When MnZnTiO4 (Imma) (-1.5% uniaxial strain along [001]) is calculated with PBE, the cell parameter a is 6.025 Å, the b is 6.059 Å, the c-axis length is 8.687 Å, the mass density is 4.864 g/cm³, the mean nearest-neighbour distance is 2.009 Å and the shortest O–neighbor distance in the first coordination shell is 1.980 Å.
We ran PBEsol on TiMnGa2 (Cmmm) and found that its cell parameter a is 5.359 Å, its b is 10.81 Å, its c-axis length is 3.876 Å, its mass density is 7.162 g/cm³, its mean nearest-neighbour distance is 2.637 Å and its shortest Ga–neighbor distance in the first coordination shell is 2.615 Å.
When CdMnTe2 (Cm, #8) (uniaxial strain ε = +1.2% along [010]) is calculated with PBEsol, the cell parameter a is 7.649 Å, the b is 4.572 Å, the c-axis length is 7.688 Å, the mass density is 5.516 g/cm³, the mean nearest-neighbour distance is 2.705 Å and the shortest Mn–neighbor distance in the first coordination shell is 2.674 Å.
We ran PBE on Ni3Sn2Bi2 (Cm) (+1% uniaxial strain along [100]) and found that its cell parameter a is 12.81 Å, its b is 4.128 Å, its c-axis length is 5.456 Å, its mass density is 9.843 g/cm³, its mean nearest-neighbour distance is 2.649 Å and its shortest Ni–neighbor distance in the first coordination shell is 2.562 Å.
When RuRhAl2 (P4/mmm) is calculated with PBEsol, the cell parameter a is 4.197 Å, the c-axis length is 2.979 Å, the mass density is 8.163 g/cm³ and the mean nearest-neighbour distance is 2.573 Å.
When Ba2NbPbO6 (P4/mmm, #123) (under an applied pressure of 2.5 GPa) is calculated with PBEsol, the cell parameter a is 4.196 Å, the c-axis length is 8.526 Å, the mass density is 7.421 g/cm³, the mean nearest-neighbour distance is 2.219 Å and the mean Nb-site bond distance (CN = 6) is 2.037 Å.
We ran r²SCAN on CdZn6Se3Te4 (R3m) (+3% biaxial strain in the (0001) plane) and found that its cell parameter a is 4.355 Å, its c-axis length is 71.56 Å, its mass density is 5.306 g/cm³, its mean nearest-neighbour distance is 2.568 Å, its shortest Te–neighbor distance in the first coordination shell is 2.632 Å and its distance from tellurium to the furthest atom in its first coordination sphere is 2.807 Å.
We ran PBEsol on HfSnGe2O8 (I-4, #82) and found that its cell parameter a is 4.834 Å, its c-axis length is 10.59 Å, its mass density is 7.660 g/cm³, its mean nearest-neighbour distance is 1.838 Å, its shortest Hf–neighbor distance in the first coordination shell is 2.098 Å and its distance from hafnium to the furthest atom in its first coordination sphere is 2.254 Å.
We ran PBE on Zr2TiSnS8 (C2/m, #12) (biaxial ε_∥ = +1.6%, (100) plane) and found that its cell parameter a is 12.36 Å, its b is 7.522 Å, its c-axis length is 7.402 Å, its mass density is 3.528 g/cm³, its mean nearest-neighbour distance is 2.518 Å and its shortest Ti–neighbor distance in the first coordination shell is 2.468 Å.
Measurements on As2Se3 (C2/m) find a = 13.37, b = 3.73, c = 9.31 Å (powder, diffraction, on the paper's own axes). Measurements on unstrained As2Se3 (amorphous, glass) find a density of 4.69 g/cm³. When As2Se3 (C2/m, #12) (uniaxial strain ε = +2% along [001]) is calculated with PBE+D3(BJ), the cell parameter a is 13.19 Å, the b is 3.732 Å, the c-axis length is 9.462 Å, the mass density is 5.548 g/cm³, the mean nearest-neighbour distance is 2.536 Å and the shortest As–neighbor distance in the first coordination shell is 2.463 Å.
We ran PBE on TiZr2TaSi4 (Pmm2, #25) and found that its cell parameter a is 3.755 Å, its b is 7.602 Å, its c-axis length is 4.675 Å, its mass density is 6.515 g/cm³, its mean nearest-neighbour distance is 2.637 Å and its shortest Si–neighbor distance in the first coordination shell is 2.589 Å.
When ordered Hf0.25Zr0.75Se2 (C2/m, #12) is calculated with PBE, the cell parameter a is 15.77 Å, the b is 5.007 Å, the c-axis length is 6.801 Å, the mass density is 6.710 g/cm³, the mean nearest-neighbour distance is 2.691 Å and the β (conventional cell) is 92.11 degrees.
When ordered Hf0.5Ti0.5VSi4 (Cm, #8) (biaxial ε_∥ = -0.5%, (001) plane) is calculated with r²SCAN, the cell parameter a is 13.50 Å, the b is 3.489 Å, the c-axis length is 7.118 Å, the mass density is 5.479 g/cm³, the mean nearest-neighbour distance is 2.467 Å and the shortest Si–neighbor distance in the first coordination shell is 2.355 Å.
Experimentally, unstrained CuGaSe2 (I-42d) has a = 5.614 Å. Experimentally, unstrained CuGaSe2 (chalcopyrite, I-42d) has a density of 5.56 g/cm³. We ran PBEsol on chalcopyrite CuGaSe2 (I-42d, #122) (biaxial ε_∥ = -0.8%, (001) plane) and found that its cell parameter a is 5.530 Å, its c-axis length is 11.19 Å, its mass density is 5.653 g/cm³, its mean nearest-neighbour distance is 2.391 Å, its shortest Ga–neighbor distance in the first coordination shell is 2.430 Å and its distance from gallium to the furthest atom in its first coordination sphere is 2.430 Å.
When Mg2Mn2Ta2O9 (P-3c1, #165) is calculated with PBE+U, the cell parameter a is 5.277 Å and the c-axis length is 14.48 Å.
We ran PBEsol on LiYAgP2 (Pmmm, #47) (uniaxial strain ε = -1% along [010]) and found that its cell parameter a is 3.861 Å, its b is 3.867 Å, its c-axis length is 5.588 Å, its mass density is 5.288 g/cm³, its mean nearest-neighbour distance is 2.503 Å and its shortest P–neighbor distance in the first coordination shell is 2.222 Å.
When Gd2AgGa2Al5 (P4mm) is calculated with PBE+U, the cell parameter a is 4.280 Å and the c-axis length is 11.08 Å.
When RuNiSi2 (P2_1, #4) (uniaxial strain ε = +2% along [010]) is calculated with r²SCAN, the cell parameter a is 4.531 Å, the b is 4.705 Å, the c-axis length is 4.538 Å, the mass density is 7.412 g/cm³, the mean nearest-neighbour distance is 2.360 Å and the shortest Ni–neighbor distance in the first coordination shell is 2.340 Å.
When Nb2AsP (Cm) (+2% uniaxial strain along [001]) is calculated with PBEsol, the cell parameter a is 11.88 Å, the b is 3.357 Å, the c-axis length is 10.33 Å, the mass density is 7.370 g/cm³, the mean nearest-neighbour distance is 2.544 Å and the shortest As–neighbor distance in the first coordination shell is 2.590 Å.
We ran PBE on Pd5PtSn2 (Pmm2, #25) (under an applied pressure of 2.5 GPa) and found that its cell parameter a is 4.642 Å, its b is 5.765 Å, its c-axis length is 4.859 Å, its mass density is 12.32 g/cm³, its mean nearest-neighbour distance is 2.811 Å and its mean Pt-site bond distance (CN = 12) is 2.845 Å.
As measured, unstrained MoN (hexagonal) has a density of 9.18 g/cm³ (theoretical (full) density). When MoN (P63/mmc) (-1.5% biaxial strain in the (0001) plane) is calculated with PBE, the cell parameter a is 2.815 Å, the c-axis length is 11.49 Å, the mass density is 9.264 g/cm³, the mean nearest-neighbour distance is 2.153 Å, the shortest Mo–neighbor distance in the first coordination shell is 2.136 Å and the distance from molybdenum to the furthest atom in its first coordination sphere is 2.202 Å.
Experimentally, HfCo2 (Fd-3m) has a = 6.908 Å (MgCu2 type). When C15 HfCo2 (Fd-3m, #227) is calculated with PBE, the cell parameter a is 6.893 Å, the mass density is 12.02 g/cm³ and the mean nearest-neighbour distance is 2.577 Å.
As measured, unstrained KNbO3 (orthorhombic, Amm2) has a density of 4.617 g/cm³. As measured, unstrained KNbO3 (tetragonal, P4mm) has a = 3.997, c = 4.064 Å (phase above 224 C). We ran LDA on tetragonal perovskite KNbO3 (biaxial ε_∥ = +1.5%, (001) plane) and found that its cell parameter a is 4.006 Å, its c-axis length is 3.951 Å, its mass density is 4.713 g/cm³, its mean nearest-neighbour distance is 2.122 Å, its shortest Nb–neighbor distance in the first coordination shell is 1.907 Å and its distance from niobium to the furthest atom in its first coordination sphere is 2.043 Å.
We ran r²SCAN on In3GaN4 (P1) (Cm order with 42% unlike pairs) and found that its cell parameter a is 3.454 Å, its b is 5.999 Å, its c-axis length is 6.578 Å, its mass density is 6.719 g/cm³ and its mean nearest-neighbour distance is 2.054 Å.